{"formula": "HgSiNBi", "sg": "#156", "xc": "optB88-vdW", "remark": "without LO-TO splitting", "ω_max(Γ) [cm^-1]": 779}
{"formula": "wurtzite ZnS", "sg": "P63mc", "xc": "PBE+D3(BJ)", "bulk modulus K [GPa]": 76, "lab value": "bulk modulus 76 GPa (single crystal)"}
{"formula": "ZrTiSe4", "sg": "I-4m2", "xc": "revPBE", "N(E) within ~0.2 eV of EF [states/eV per atom]": 0.245}
{"formula": "ZrNCl", "case": "sheet, +1.2% biaxial strain in its plane", "xc": "CHGNet 0.3.0 (machine-learned potential)", "remark": "without LO-TO splitting", "ω_max(Γ) [cm^-1]": 458}
{"formula": "YP", "sg": "#194", "xc": "GGA-PBEsol", "crystal density [g/cm3]": 3.681, "mean nearest-neighbour distance [angstrom]": 2.740, "a [angstrom]": 4.746, "lattice parameter c [angstrom]": 5.545, "shortest Y nearest-neighbor distance [angstrom]": 2.740, "lab value": "YP (Fm-3m): density 4.32 g/cm³ (X-ray)"}
{"formula": "Sr3ZrMoO7", "sg": "#107", "xc": "r²SCAN", "remark": "doubtful", "maximum local spin moment [μB]": 1.398}
{"formula": "B1 CsCl", "xc": "HSE06", "calculated Eg^dir [eV]": 6.330, "lab value": "CsCl (Pm-3m): band gap 8.1 eV"}
{"formula": "PdPt3", "sg": "#123", "xc": "SCAN", "N(E) within ~0.2 eV of EF [states/eV per atom]": 1.601, "mean magnitude of the group velocity on the Fermi surface [10⁵ m/s]": 3.537}